NaMg14V [P-6m2], -0.8% biaxial strain in the (0001) plane / DFT-PBEsol / magnetic moment per atom 0.21 μB per atom
Ti2SiO2 [I-4m2] / DFT (LDA) / computed band gap 0.00 eV
magnesium metagermanate [C2/m], -0.75% uniaxial strain along [100] / HSE06@PBE / computed minimum direct energy gap 4.480 eV [lab value: unstrained MgGeO3 (Pbca): optical gap 5.68 eV (polycrystal, 295 K, diffuse reflectance)]
HfSnS4 [P-3m1] / r²SCAN+rVV10 / reciprocal of the direction-averaged inverse hole effective mass 0.720 m₀
YSc2InN4 [P4/mmm] / MACE-MPA-0 (machine-learned potential) / elastic modulus C44 133.7 GPa / VRH Poisson's ratio 0.219 / polycrystalline P-wave velocity 7.837 km/s / transverse sound velocity vt of the polycrystalline aggregate 4.700 km/s / Debye temperature ΘD from the average sound velocity 661.8 K
TiTaCo6 [P4/mmm], +3.6% uniaxial strain along [100], other dimensions held / EAM (force field) / energy difference ΔE with respect to the unstrained lattice 11.12 meV per atom / uniaxial stress (tension positive) 7.604 GPa
La2FeTiO6 [P4/mmm] / DFT-PBE (remark: doubtful) / magnetic moment per atom 0.19 μB per atom
Sn4S5SeTe2 [Cm] / PET-OMAD-S (machine-learned potential) / bulk elastic modulus 34 GPa